Calculated properties

Formula  Space group  System  observed  Functional  Remark  Result
half-Heusler ScPdSb  -  -  band gap 0.23 eV  GW (G₀W₀@PBE)  -  calculated bandgap energy 0.47 eV
Nb2Mo3  C2/m, #12  -1% uniaxial strain parallel to [100]  -  r2SCAN  -  density of states within about 0.2 eV of the Fermi energy 0.521 states/eV per atom; E_strained − E_unstrained 1.037 meV/atom; tension-positive uniaxial stress -2.067 GPa
Mo (molybdenum)  -  -  bulk modulus 267 GPa (isothermal, pressure derivative fixed from ultrasonics, diamond anvil cell XRD)  PBE  -  bulk modulus K 261 GPa
CaPbSn2O6  P4mm  -  -  PBE  doubtful  hole effective mass mh* harmonically averaged over directions 1.515 m_e
InAl2N3  Cmc21, #36  -1.5% uniaxial strain parallel to [001]  -  r2SCAN  -  longest In–X distance (X = first-shell neighbor) 2.155 Å; mean transverse normal strain 0.339 %
Pb2CoVO6  C2/m, #12  -  -  PBE+U  -  E_form -1.68 eV/atom
ordered Na0.75Li0.25S  P-6m2, #187  -1% uniaxial strain parallel to [0001]  -  r2SCAN  -  calculated minimum direct band gap 1.537 eV
InGa2N3  I-4m2, #119  -  -  PBEsol  -  theoretical density 6.486 g/cc; mean distance to the closest neighbouring atom 1.991 Å; a-axis lattice constant 3.283 Å; c 14.07 Å; mean N-site bond distance (CN = 4) 2.020 Å
Na2BiSbO6  R3, #146  -  -  MACE-MPA-0 (machine-learned potential)  -  volume 14.2 Å^3/atom
ordered ZnS0.75Se0.25  P3m1, #156  under biaxial strain of +1% in the (0001) plane  -  PBEsol  -  E_strained − E_unstrained 1.626 meV/atom; average of the two in-plane principal stresses (tension taken as positive) 1.455 GPa
α-Si3N4  P31c  -1.5% uniaxial strain along [0001]  unstrained Si3N4 (P31c): volume 10.49 Å³/atom (diffraction)  PET-MAD-S 1.6 (machine-learned potential)  -  volume 10.3 Å^3/atom
Mo3ReS5Se3  P3m1, #156  under biaxial strain of +1.6% in the (0001) plane, other dimensions fixed  -  PBE+D3(BJ)  -  mean distance to the closest neighbouring atom 2.449 Å; smallest first-neighbour distance of rhenium 2.390 Å; longest Re–X distance (X = first-shell neighbor) 2.390 Å
Mo2RhCoAl4  R-3m, #166  12 GPa  -  PBEsol  doubtful  magnetic moment 0.31 μB per atom
CoFe  R-3m, #166  -  CoFe (Pm-3m): saturation moment per atom 2.5 μB (0 K)  PBEsol  -  magnetic moment 1.92 μB per atom
TiV2NbO8  Cmm2, #35  -  -  SCAN  -  density of states within about 0.4 eV of the Fermi energy 0.259 states/eV per atom; spin polarization P close to the Fermi level 99.38 %; maximum local spin moment 1.473 Bohr magnetons
tellurium-I  -  +1% uniaxial strain parallel to [11-20]  -  PBE+D3(BJ)  -  lowest optical phonon frequency at Γ (imaginary shown as negative) 80.54 cm⁻¹
SrSnO2  P4mm, #99  -  -  rVV10  -  electron effective mass m* 0.73 m_e
rutile nickel difluoride  P42/mnm, #136  under biaxial strain of -1.2% in the (001) plane  -  PBEsol  -  magnetic moment 0.00 μB per atom
BiTaO4 (bismuth tantalate)  I41/amd, #141  -  -  LDA  doubtful: it includes the strain energy of another functional's geometry  E_form -2.37 eV/atom
Pb6SeTe5  C2/m  +2.4% biaxial strain in the (100) plane  -  GLLB-SC  -  calculated minimum direct band gap 1.406 eV
In3Ga  Cmmm  at 1 GPa  -  PBE  doubtful  average Fermi velocity 10.32 10⁵ m/s
MoSi2-type TaNi2  -  -  volume 13.11 Å³/atom (diffraction)  r2SCAN  -  volume 12.9 Å^3/atom
HfZrGe2O8  Pm, #6  -  -  PBE  -  volume 11.9 Å^3/atom
PbTiO3  Amm2  -  PbTiO3 (macedonite, P4mm): formation enthalpy -1198.7 kJ/mol, or -2.4847 eV/atom (298.15 K)  PBE  -  E_form -2.31 eV/atom
GeFe2O4  Fd-3m, #227  under biaxial strain of -0.75% in the (111) plane  unstrained GeFe2O4 (spinel, Fd-3m): optical gap 2.3 eV (single crystal, approximate, optical absorption edge)  PBEsol  -  calculated bandgap energy 0.00 eV
wurtzite BeS  P63mc  -  -  HSE06@PBE  -  calculated minimum direct band gap 6.214 eV
ZnMnSeTe  R-3m, #166  ferromagnetic  -  LDA  -  density of states within about 0.4 eV of the Fermi energy 0.571 states/eV per atom; spin polarization P close to the Fermi level -15.15 %; maximum local spin moment 3.768 Bohr magnetons
Sr2RuSnO6  C2/m, #12  -  -  PBEsol  -  magnetic moment 0.20 μB per atom
HfTa2Nb3C6  Cm, #8  under biaxial strain of +1.5% in the (100) plane  -  PET-MAD-S 1.6 (machine-learned potential)  -  volume 11.6 Å^3/atom
GeSSe  -  two-dimensional structure, biaxial strain ε∥ = +2%  -  LAK  doubtful: it includes the strain energy of another functional's geometry  E_strained − E_unstrained 3.742 meV/atom
MgPb4Se3Te2  Cm, #8  sheared by +1.5% between the [100] and [010] axes  -  SevenNet-l3i5 (machine-learned potential)  -  E_strained − E_unstrained 0.265 meV/atom; τ_shear 0.183 GPa
hexagonal tantalum disilicide  -  +3% uniaxial deformation along [1-100], cell otherwise fixed  -  PET-OMAD-S (machine-learned potential)  -  E_strained − E_unstrained 12.66 meV/atom; tension-positive uniaxial stress 9.021 GPa